First-principles data

TaZrTi2N4 [C2/m] by SevenNet-l3i5 (machine-learned potential) -> shear modulus (Hill average) 110.6 GPa, Young's modulus (Hill average) 292.1 GPa, Poisson's ratio (Hill average) 0.321, longitudinal speed of sound in a polycrystal 7.073 km/s, transverse speed of sound in a polycrystal 3.635 km/s, elastic Debye temperature 553.3 K
BaAlGeH [P3m1] by DFT (r2SCAN) -> volume 22 Å³/atom; vs experimental value: volume 21.32 Å³/atom (300 K, diffraction)
FePtNi [P3m1] by DFT (PBE) -> net moment 1.3 μB/atom
rhombohedral BaTiO3 [R3m], -1.6% uniaxial strain along [0001] by DFT (PBEsol) -> lattice constant a 5.669 Å, lattice constant c 6.844 Å, density 6.098 g/cm³, mean distance to the nearest neighbour 2.066 Å, shortest distance from O to its first shell of neighbours 1.893 Å, longest distance from O to its first shell of neighbours 1.893 Å; vs experimental value: unstrained BaTiO3 (R3m): a = 5.655, c = 6.953 Å (diffraction); unstrained BaTiO3 (tetragonal, P4mm): density 5.9988 g/cm³ (single crystal, 298 K)
orthorhombic germanium(II) sulfide [Pnma], (100) biaxial strain, ε = -2.4% by revPBE -> hole mass (harmonic mean over directions) 0.324 m_e; vs experimental value: unstrained GeS (orthorhombic layered, Pnma): hole mass 1.59 m_e (along b, 77 K, ARPES)
rock-salt aluminium nitride, P = 3 GPa by DFT (r2SCAN) -> hole mass (harmonic mean over directions) 0.579 m_e
molybdenum(IV) selenide, two-dimensional crystal, biaxial in-plane strain ε = +3% by DFT (PBE) -> work function 5.3 eV
MgZn2O3 [P-3m1], +3% biaxial strain in the (0001) plane by DFT (PBEsol) -> lowest optical phonon at the zone centre (negative if imaginary) 109.3 cm⁻¹, mean electronic relative permittivity 4.628
GeSi2O6 [C2], +2.4% (001) biaxial strain, out-of-plane dimension fixed by DFT (PBEsol) -> mean electron mass 0.54 m_e
Ag3IBr2 [P-3m1] by DFT (PBE) -> elastic constant C13 31.16 GPa, elastic constant C33 46.83 GPa, elastic constant C44 9.34 GPa
Ba2BiTaO6 [R-3], -1% biaxial strain in the (0001) plane by DFT (PBE) -> lattice constant a 6.093 Å, lattice constant c 15.02 Å, density 7.848 g/cm³, mean distance to the nearest neighbour 2.189 Å, shortest distance from Ba to its first shell of neighbours 2.736 Å, longest distance from Ba to its first shell of neighbours 2.736 Å
AgS3 [Im-3m] by PET-OMat-S (machine-learned potential) -> lowest optical phonon at the zone centre (negative if imaginary) 51.71 cm⁻¹
cubic caesium tin bromide [Pm-3m], -2% uniaxial strain parallel to [110] by DFT (PBE) -> volume 41 Å³/atom
Mg5STe4 [I4/mmm] by PET-MAD-S 1.6 (machine-learned potential) -> elastic constant C44 32.70 GPa, Poisson's ratio (Hill average) 0.224, longitudinal speed of sound in a polycrystal 4.383 km/s, transverse speed of sound in a polycrystal 2.615 km/s, elastic Debye temperature 295.4 K
ordered W0.25Mo0.75Te2 [Pmm2] by DFT-LDA -> hole mass (harmonic mean over directions) 1.501 m_e
CaScGa8 [C2/m] by DFT (PBEsol) -> density 5.579 g/cm³, mean distance to the nearest neighbour 2.614 Å, lattice constant a 11.43 Å, lattice constant b 4.529 Å, lattice constant c 7.921 Å, β of the conventional cell 111.0 °
Au2InSn [P4/mmm] by WC -> mean Fermi velocity 11.11 10⁵ m/s
ZrWO5 [Pmc21], using the TiWO5 cell parameters by r2SCAN+rVV10 -> calculated smallest direct gap 1.559 eV
RhCu2Al6 [C2/m], +2% uniaxial strain along [100], other dimensions held by DFT (PBE) (remark: doubtful) -> density of states within about 0.2 eV of the Fermi level 0.277 states/eV per atom
Na2MgSn [P63/mmc] by PET-OMat-S (machine-learned potential) -> lowest optical phonon at the zone centre (negative if imaginary) 47.22 cm⁻¹
Nd2Os3Co2C4 [Pbam] by DFT (PBE) -> volume 15 Å³/atom
aluminium orthophosphate [I-4], +2% (001) biaxial strain, out-of-plane dimension fixed by DFT (PBEsol) -> static permittivity 4; vs experimental value: unstrained AlPO4 (phase not stated): static permittivity 3 (microwave dielectric ceramic)
Ta2NbCo2 [P4/mbm] by DFT (PBE) -> calculated gap between filled and empty bands at the mesh's k-points, which can be wider than the band gap (0 if under 0.1 eV) 0.00 eV
wurtzite-derived zinc silicon nitride by DFT (PBE) (remark: without LO-TO splitting) -> top optical phonon 907 cm-1
PtCu5Al6 [Pmmm] by r2SCAN+SOC -> density of states within about 0.4 eV of the Fermi level 0.213 states/eV per atom
FeCo2Ga [Cmmm], (001) biaxial strain, ε = +2% by SevenNet-0 (machine-learned potential) -> volume 12 Å³/atom; vs experimental value: unstrained FeCo2Ga (Fm-3m): volume 11.80 Å³/atom (diffraction)
Cs4BiTaCl12 [R-3m], (0001) biaxial strain, ε = +1% by r2SCAN+D3(BJ)-ATM -> hole mass (harmonic mean over directions) 2.813 m_e, energy relative to the unstrained cell 0.436 meV/atom, mean in-plane stress, positive in tension 0.212 GPa
CaSnPbCl6 [P312] by DFT (PBEsol) -> shear modulus (Hill average) 9.66 GPa, Young's modulus (Hill average) 26.27 GPa, elastic constant C11 44.88 GPa, elastic constant C12 28.48 GPa, elastic constant C13 26.97 GPa
ZnGaAlO4 [Imma], (001) biaxial strain, ε = +1.2% by DFT (PBEsol) -> mean electron mass 0.28 m_e
ordered Na0.25Rb0.75H [Pmmm], -0.5% uniaxial strain parallel to [010] by DFT-LDA -> mean electron mass 0.44 m_e
HfZr2TiO8 [I-42m] by DFT (PBE) -> energy of formation -3.3 eV/atom
NiAgAl2 [R3m] by DFT (PBE) -> calculated band gap 0.0 eV